HSE06 hybrid DFT run on PdPtGe2Se2 (P21) finished: calculated minimum vertical gap between the valence and conduction bands = 1.02 eV
r²SCAN+rVV10 run on Hg₃Po₂Cl₂ (I2₁3, #199) finished: atomic volume = 29.8 Å3/atom
Boltzmann equation in PET-MAD, on a structure that the potential relaxed and DFT didn't run on potassium iridium sulfide KIrS₂ (R3̄m, #166), temperature: 300 finished: orientationally averaged κ_ph at T = 300 K from the BTE with MLIP force constants = 15.10 W/m-K, maximum directional lattice thermal conductivity κ_lat at T = 300 K (BTE with MLIP force constants) = 20.98 W/m-K, smallest eigenvalue of κ_lat (ML potential, phonon BTE, T = 300 K) = 3.33 W/m-K, highest-to-lowest directional ratio of lattice thermal conductivity κ_l at 300 K obtained by solving the BTE with a machine learning potential (MLP) = 6.31, direction-averaged LTC in the isotopically pure limit at 300 K (MLP-based phonon BTE) = 15.32 W/m-K, mean frequency-normalised phonon linewidth at 300 K from MLIP-based Boltzmann transport = 0.9 %
a calculation of effective masses (r²SCAN on HSE06's structure, without spin-orbit coupling) run on spinel ZnSc₂S₄ finished: minimum eigenvalue of the hole effective-mass tensor = 0.80 m0, hole effective mass in the heaviest direction = 0.80 m0, energy separation between the highest and second-highest valence bands at the VBM k-point = 0.00 eV, minimum energy separation to the next conduction band for states near the CBM = 0.88 eV, minimum VB1–VB2 splitting over states near the VBM = 0.00 eV, larger of mean m_e* and mean m_h* at the r²SCAN level = 0.80 m0
r²SCAN, from the optical spectrum run on lithium nickel germanide Li₂NiGe (F4̄3m, #216) finished: free-carrier plasma energy = 6.83 eV
r2SCAN meta-GGA run on lithium lanthanum antimonide LiLaSb₂ (P2₁/m, #11) finished: energy above the convex hull of competing phases = -38 meV atom⁻¹, density of states at the Fermi energy = 0.12 per eV per atom
r2SCAN meta-GGA run on lutetium nickel boride Lu₂Ni₃B₆ (Cmmm, #65) finished: incompressibility = 205 GPa
r²SCAN with independent particles and r²SCAN's gap, where absorption reaches 1 per μm run on barium palladium oxide Ba₂PdO₃ (Immm, #71) (remark: by direct transitions alone, 1.59 eV above the indirect gap) finished: photon energy at α = 1 × 10⁴ cm⁻¹ = 1.88 eV
r²SCAN+rVV10 run on Li4ZnO3 (Pmn21) finished: atomic volume = 9.0 Å3/atom
GW (G₀W₀@r²SCAN) run on MgCdO2 (R-3m), start: r²SCAN finished: calculated E_gap = 3.39 eV
r²SCAN+D4 run on AgScP₂S₆ (P3̄1c, #163) finished: magnetic moment per atom = 0.00 μB/atom
r²SCAN+rVV10 run on ordered K₀.₅Li₀.₅F (Pbca, #61) (remark: without LO-TO splitting) finished: top zone-centre optical mode = 622 1/cm
DFT (PBEsol) run on Sr-Cu-Zn compound SrCu₂Zn (R3̄m, #166), wavelength: 633, thickness: 10 finished: metric chroma (C*) = 8, solar-weighted absorptance of a planar surface = 27 %, visible light transmittance of a 10 nm thick film = 54 %, spectral width of the hyperbolic region = 0.00 eV
an optimally tuned hybrid with spin-orbit coupling run on AcOI (P4/nmm, #129) finished: calculated E_gap = 5.59 eV
r²SCAN+rVV10 run on BiB3S6 (P21/c) finished: formation energy from the elements = -0.45 eV per atom
isotropic Eliashberg theory in PBEsol run on Ba-Bi compound Ba₂Bi₃ (Immm, #71) finished: T_c (isotropic Migdal–Eliashberg) = 3.3 K [observed: superconducting temperature = 4.4 K]
rev-vdW-DF2 run on Sn₂OBrF (C2/m, #12) finished: density ρ = 4.86 g/cm3
r²SCAN, from the Fermi surface run on calcium protactinium phosphide CaPaP₂ (R3̄m, #166) finished: mean plasma frequency = 1.44 eV
r²SCAN+rVV10 run on Pd3Zn4 (Immm) finished: formation energy from the elements = -0.52 eV per atom
r²SCAN+rVV10 run on NaNbNF₃ (Cmc2₁, #36) finished: density ρ = 3.89 g/cm3, energy above the convex hull of competing phases = 154 meV atom⁻¹, atomisation energy per atom = 5.14 eV per atom
r2SCAN meta-GGA run on thallium lead selenide TlPb₃Se₄ (Pm3̄m, #221) finished: atomic volume = 29.0 Å3/atom
r2SCAN meta-GGA run on Na2Zn5Sc2S9 (P3m1) finished: atomic volume = 19.9 Å3/atom
r²SCAN+rVV10 run on neodymium titanium arsenide Nd₃TiAs₅ (P6₃/mcm, #193) finished: density ρ = 7.15 g/cm3, energy above the convex hull of competing phases = 64 meV atom⁻¹, density of states at the Fermi energy = 0.24 per eV per atom
PBEsol, from the optical spectrum run on Na3Au (Cmme), wavelength: 633, thickness: 10 finished: free-carrier plasma energy = 5.49 eV
r²SCAN+rVV10 run on HgSnCl2 (P-3m1) finished: density ρ = 3.82 g/cm3, energy above the convex hull of competing phases = 409 meV atom⁻¹, atomisation energy per atom = 2.21 eV per atom
r²SCAN+rVV10 run on cesium copper zinc telluride Cs₃Cu₂Zn₂Te₇ (C2/m, #12) finished: calculated E_gap = 0.00 eV
G₀W₀@r²SCAN (with r²SCAN's spin-orbit coupling added) run on BaGaSiH (P3m1) finished: calculated G0W0+SOC direct band gap = 1.59 eV, calculated minimum direct gap minus fundamental gap from G0W0 with spin-orbit coupling = 0.52 eV
DFT (PBEsol) run on Y-Sc-Rh compound YSc₂Rh (Pnma, #62) finished: formation energy from the elements = -0.50 eV per atom
DD-r²SCANH with spin-orbit coupling run on SrAlSiH (P-3m1) finished: calculated E_gap = 0.75 eV [observed: SrAlSiH (P3m1): optical gap = 0.63 eV (at an unstated temperature, by optical absorption)]
optB86b-vdW run on Na3PS4 (I-43m) finished: density ρ = 2.27 g/cm3, energy above the convex hull of competing phases = -44 meV atom⁻¹ [observed: density = 2.2 g/cm³ (cubic, approximate value)]
r²SCAN+rVV10 run on ScBr₂F (Immm, #71) finished: density ρ = 3.79 g/cm3, energy above the convex hull of competing phases = 0 meV atom⁻¹, atomisation energy per atom = 4.75 eV per atom
HSE06+D3 run on claudetite II (As2O3) (P21/c) finished: calculated minimum vertical gap between the valence and conduction bands = 4.74 eV, density ρ = 4.13 g/cm3, energy above the convex hull of competing phases = -108 meV atom⁻¹ [observed: band gap = 4.0 eV (monoclinic), density = 4020 kg/m³ (monoclinic (claudetite II))]